First-principles data

Ta$_{3}$Si$_{3}$C$_{5}$ (space group Cm) / r²SCAN+rVV10 (remark: doubtful: it includes the strain energy of another functional's geometry) / formation enthalpy 0.0 eV per atom
Cu$_{3}$Sn (space group P6$_{3}$/mmc) / LDA / formation enthalpy 0.0 eV per atom [measured: Cu3Sn (phase not stated): formation enthalpy -8 kcal/mol, or -0.087 eV/atom (298 K)]
PtAs$_{2}$ (space group Pa$\bar{3}$) / PET-MAD-S 1.6 (machine-learned potential) / formation enthalpy -0.6 eV per atom [measured: formation enthalpy -176 kJ/mol (give or take 0.051, at 298 K, from decomposition pressures by torsion effusion)]
YFe$_{7}$Co$_{3}$ (space group R$\bar{3}$c) / GGA-PBE / formation enthalpy 0.2 eV per atom
HfGeO4 (space group P-4m2) / GGA-PBE / formation enthalpy -2.3 eV per atom
Ca2TiRuO6 (space group I4/m) / r²SCAN / formation enthalpy -2.7 eV per atom
MgY$_{4}$ScIr$_{2}$ (space group R$\bar{3}$m) / optB88-vdW (remark: doubtful: it includes the strain energy of another functional's geometry) / formation enthalpy -0.4 eV per atom
SnGeSe$_{4}$ (space group P$\bar{3}$m1) / rVV10 / formation enthalpy -0.2 eV per atom
Fe$_{3}$CoPd$_{3}$Ni$_{5}$ (space group Pmm2) / MACE-MPA-0 (machine-learned potential) / formation enthalpy 0.0 eV per atom
Ag2IBr (space group Amm2) / PET-MAD-S 1.6 (machine-learned potential) / formation enthalpy -0.4 eV per atom
Cs$_{4}$SnWCl$_{12}$ (space group P4/mmm) / GGA-PBEsol / formation enthalpy -1.5 eV per atom
ZrTiSi$_{4}$ (space group Amm2) / PET-OMAD-S (machine-learned potential) / formation enthalpy -0.7 eV per atom
V$_{2}$WTa (space group Fm$\bar{3}$m) / PET-OMat-S (machine-learned potential) / formation enthalpy 0.0 eV per atom
A15 Ta3Ge (space group Pm-3n) / PET-OMAD-S (machine-learned potential) / formation enthalpy -0.2 eV per atom
InB$_{2}$Sb$_{3}$ (space group P$\bar{6}$m2) / LDA (remark: doubtful: it includes the strain energy of another functional's geometry) / formation enthalpy 0.6 eV per atom
PdPtS$_{2}$ (space group Pmm2) / GGA-PBE / formation enthalpy -0.4 eV per atom
NbSn$_{3}$S$_{6}$Se$_{2}$ (space group Cm) / GGA-PBEsol / formation enthalpy -0.5 eV per atom
BiPb$_{2}$TaO$_{6}$ (space group Amm2) / r²SCAN+rVV10 (remark: doubtful: it relaxed to a cell whose proportions differ from the given one's by over 8%) / formation enthalpy -1.9 eV per atom
WMoN$_{2}$ (space group Cc) / SevenNet-0 (machine-learned potential) / formation enthalpy -0.4 eV per atom
Co$_{2}$Cu (space group P4/mmm) / SevenNet-l3i5 (machine-learned potential) / formation enthalpy 0.7 eV per atom
ZrTi$_{3}$Si$_{4}$ (space group Pmm2) / PET-OMAD-S (machine-learned potential) / formation enthalpy -0.6 eV per atom
Nb2MnRu5C2 (space group P4/mbm) / GGA-PBE / formation enthalpy 0.0 eV per atom
MgZnSc$_{4}$O$_{8}$ (space group F$\bar{4}$3m) / BLYP (remark: doubtful: it includes the strain energy of another functional's geometry) / formation enthalpy -3.4 eV per atom
HfTiSbP (space group P3m1), ordered, space group P3m1, 25% unlike pairs / r²SCAN / formation enthalpy -1.1 eV per atom
CdInGaTe$_{4}$ (space group P222) / PBEsol+D3(BJ) / formation enthalpy -0.2 eV per atom
BaAl$_{2}$TiO$_{6}$ (space group P2$_{1}$/m) / GGA-PBE (remark: doubtful: it includes the strain energy of another functional's geometry) / formation enthalpy -2.7 eV per atom
V$_{6}$PtPd (space group Pm$\bar{3}$) / MACE-MPA-0 (machine-learned potential) / formation enthalpy -0.3 eV per atom
orthorhombic Co$_{2}$P / GGA-PBEsol / formation enthalpy -0.6 eV per atom [measured: formation enthalpy -188 kJ/mol, or -0.6495 eV/atom (298 K)]
Al$_{2}$SeS (space group P$\bar{3}$m1) / MACE-MPA-0+D3(BJ) (machine-learned potential) / formation enthalpy -0.8 eV per atom
NaLiMo2O4 (space group C2/m) / GGA-PBE (remark: doubtful: it includes the strain energy of another functional's geometry) / formation enthalpy -1.8 eV per atom
CdHgSSe (space group P3m1) / PET-OMAD-S (machine-learned potential) / formation enthalpy -0.4 eV per atom
Ba2ZnOsO6 (space group Fm-3m) / rev-vdW-DF2 / formation enthalpy -2.1 eV per atom